Calculated properties

According to DD-RSH-CAM, the neutral point defect V_S (site 1 of 7) in Hf3 S7 Se1 Zr1 [Pm] (24-atom cell) (remark: doubtful) has a theoretical width of the largest electronic gap close to EF of 1.123 eV and a total spin moment per cell of 0.000 μ_B.
According to r²SCAN+rVV10, Cs4 Li1 Ni5 S8 [Cm] (far pair) has a theoretical width of the largest electronic gap close to EF of 0.684 eV and a theoretical E_LUMO − E_HOMO of 0.000 eV.
At the HSE06 level, In1 N6 Sc2 Y3 [C2/m] shows a theoretical width of the largest electronic gap close to EF of 1.665 eV and a theoretical E_LUMO − E_HOMO of 1.665 eV.
When undoped Sb2Te3 (R-3m) is measured, the band gap is 0.3 eV (300 K). According to PBEsol, the point defect Li_Sb in rhombohedral Sb2Te3 (1 in 14) has a theoretical width of the largest electronic gap close to EF of 0.207 eV and a theoretical E_LUMO − E_HOMO of 0.000 eV.
At the B1WC level, Br1 H2 I3 Y2 [P3m1] shows a theoretical width of the largest electronic gap close to EF of 3.823 eV and a theoretical E_LUMO − E_HOMO of 3.823 eV.
At the r²SCAN+rVV10 level, a vanadium dopant on a Ti site in Mn1 O6 Sc2 Ti1 [R3] (1 in 4) shows a theoretical width of the largest electronic gap close to EF of 0.735 eV and a theoretical E_LUMO − E_HOMO of 0.200 eV.
According to LDA, the neutral point defect Cd_Zn (next to 1 S and 3 Se) in Cd2 S1 Se2 Zn1 [P3m1] (36-atom cell) has a theoretical width of the largest electronic gap close to EF of 0.371 eV and a theoretical E_LUMO − E_HOMO of 0.371 eV.
According to PBEsol, Al4 Ba1 S6 Se1 [P1] (middle pair) has a theoretical width of the largest electronic gap close to EF of 2.714 eV and a theoretical E_LUMO − E_HOMO of 2.714 eV.
Experiment gives undoped O4 Pb3 (red lead, P42/mbc) a band gap of 2.25 eV. At the HSE06 level, the point defect Ta_Pb (site 1 of 2) in O4 Pb3 [Pbam] (1 in 12) (remark: doubtful: the run may have ended in a false, metastable or unconverged electronic or spin state) shows a theoretical width of the largest electronic gap close to EF of 0.509 eV, a theoretical E_LUMO − E_HOMO of 0.000 eV, a total spin moment per cell of 0.000 μ_B and a largest local magnetic moment (spin contribution) of 0.000 μ_B.
At the vdW-DF2 level, the neutral point defect V_Br in Br1 Cl2 O1 Ta1 [C2/m] (30-atom cell) shows a theoretical width of the largest electronic gap close to EF of 1.801 eV and a theoretical E_LUMO − E_HOMO of 0.463 eV.
According to HSE06, C substituting for N (next to 2 Al and 2 Ga) in Ga3Al2N2P3 [Cm] (1 in 6) has a theoretical width of the largest electronic gap close to EF of 0.694 eV and a theoretical E_LUMO − E_HOMO of 0.000 eV.
According to HSE06, the point defect K_Sr in O2 Sr1 [Cmcm] (1 in 12) has a theoretical width of the largest electronic gap close to EF of 3.809 eV, a theoretical E_LUMO − E_HOMO of 0.417 eV, a total spin moment per cell of 1 μ_B and a largest local magnetic moment (spin contribution) of 0.300 μ_B.
According to mBEEF, the neutral point defect Sc_Y (site 1 of 3) in In1 N8 Sc4 Y3 [Cm] (32-atom cell) has a theoretical width of the largest electronic gap close to EF of 1.041 eV and a theoretical E_LUMO − E_HOMO of 1.041 eV.
According to HSE06, Sn substituting for Al in InAlS2 [Ima2] (1 in 8) has a theoretical width of the largest electronic gap close to EF of 0.997 eV and a theoretical E_LUMO − E_HOMO of 0.000 eV.
At the HSE06 level, Na substituting for Sb (next to 6 Se) in Sb2Se2Te [R3m] (1 in 14) shows a theoretical width of the largest electronic gap close to EF of 0.642 eV and a theoretical E_LUMO − E_HOMO of 0.000 eV.
At the HSE12+SOC level, Ga substituting for Al (site 3 of 4) in In3Al4AsSb6 [Cm] (1 in 12) shows a theoretical width of the largest electronic gap close to EF of 0.386 eV and a theoretical E_LUMO − E_HOMO of 0.386 eV.
As measured, undoped RbEuAsS3 (P21/c) has a band gap of 2.0 eV. At the HISS level, a neutral Rb interstitial in RbEuAsS3 [P21/c] (24-atom cell) shows a theoretical width of the largest electronic gap close to EF of 1.343 eV, a theoretical E_LUMO − E_HOMO of 0.910 eV, a total spin moment per cell of 27 μ_B and a largest local magnetic moment (spin contribution) of 6.907 μ_B.
At the LDA level, the neutral point defect V_F (site 1 of 3) in Cs1 F7 Y2 [Cmmm] (40-atom cell) shows a theoretical width of the largest electronic gap close to EF of 5.331 eV and a theoretical E_LUMO − E_HOMO of 0.451 eV.
In experiments on P2 Sr1 Zn2 (P-3m1), the band gap is 1.7 eV (powder, diffuse reflectance). According to PBEsol, P2 Sr1 Zn2 [P-3m1] has a theoretical width of the largest electronic gap close to EF of 0.721 eV and a theoretical E_LUMO − E_HOMO of 0.721 eV.
At the HSE06 level, Y substituting for Sr in SrV2O6 [C2/m] (1 in 6) shows a theoretical width of the largest electronic gap close to EF of 3.106 eV, a theoretical E_LUMO − E_HOMO of 0.128 eV, a total spin moment per cell of 1 μ_B and a largest local magnetic moment (spin contribution) of 0.214 μ_B.
At the N12-SX level, Ag2 In2 S3 Se1 [C2] shows a theoretical width of the largest electronic gap close to EF of 1.350 eV and a theoretical E_LUMO − E_HOMO of 1.350 eV.
According to rVV10, Se substituting for Cl in Hg3As2Cl2 [P-1] (1 in 10) has a theoretical width of the largest electronic gap close to EF of 0.307 eV and a theoretical E_LUMO − E_HOMO of 0.000 eV.
According to HSE06, Sn substituting for Pb (site 2 of 6) in Pb6SSe3Te2 [Pmm2] (1 in 12) has a theoretical width of the largest electronic gap close to EF of 0.691 eV and a theoretical E_LUMO − E_HOMO of 0.691 eV.
According to DD-RSH-CAM, As substituting for P in Ba2AuP [R3m] (1 in 7) has a theoretical width of the largest electronic gap close to EF of 1.410 eV and a theoretical E_LUMO − E_HOMO of 1.410 eV.
At the HSE12+SOC level, the point defect Al_In in In1 Lu1 O3 [Pnma] (1 in 8) shows a theoretical width of the largest electronic gap close to EF of 4.835 eV and a theoretical E_LUMO − E_HOMO of 4.835 eV.
As measured, undoped Ca1 N1 O2 Ta1 (orthorhombic perovskite, Pnma) has a band gap of 2.4 eV (powder, diffuse reflectance). According to HSE06, the point defect Mo_Ta in Ca1 N1 O2 Ta1 [I4/mcm] (1 in 8) has a theoretical width of the largest electronic gap close to EF of 1.572 eV, a theoretical E_LUMO − E_HOMO of 1.572 eV, a total spin moment per cell of 0.999 μ_B and a largest local magnetic moment (spin contribution) of 0.888 μ_B.
According to rMS-RPBEl, the point defect In_Ge in Ba3 Ge1 O5 [P-43m] (1 in 4) has a theoretical width of the largest electronic gap close to EF of 3.159 eV and a theoretical E_LUMO − E_HOMO of 0.000 eV.
At the HSE06+D3(BJ) level, the neutral point defect V_Ba in Ba1 S1 Se1 [Cmcm] (30-atom cell) (remark: doubtful: the run may have ended in a false, metastable or unconverged electronic or spin state) shows a theoretical width of the largest electronic gap close to EF of 1.649 eV and a theoretical E_LUMO − E_HOMO of 0.000 eV.
According to HSE06, Fe2 O4 Y1 [P2/m] (remark: doubtful: the cells may differ in a second way, such as a distortion that only some of them made, so their differences needn't come from the stated change) has a theoretical width of the largest electronic gap close to EF of 1.408 eV, a theoretical E_LUMO − E_HOMO of 1.353 eV and a largest local magnetic moment (spin contribution) of 3.811 μ_B.
At the HSE06 level, Ta substituting for Ti (site 3 of 3) in PbTi3O7 [P21/m] (1 in 12) shows a theoretical width of the largest electronic gap close to EF of 3.258 eV and a theoretical E_LUMO − E_HOMO of 0.000 eV.
In the lab, Ba2 Bi1 Nb1 O6 (double perovskite, R-3) shows a band gap of 2.8 eV (film, 300 K, UV-vis-NIR absorption). According to PBEsol, the point defect Pb_Ba (site 2 of 2) in Ba2 Bi1 Nb1 O6 [C2/c] (1 in 8) has a theoretical width of the largest electronic gap close to EF of 2.325 eV and a theoretical E_LUMO − E_HOMO of 2.325 eV.
When undoped Si1 Te1 (amorphous) is measured, the optical gap is 1.24 eV (mobility edge to mobility edge transition, pump-probe reflectivity). At the LDA level, the point defect S_Te in Si1 Te1 [Cmc21] (8.33% S) shows a theoretical width of the largest electronic gap close to EF of 0.396 eV and a theoretical E_LUMO − E_HOMO of 0.396 eV.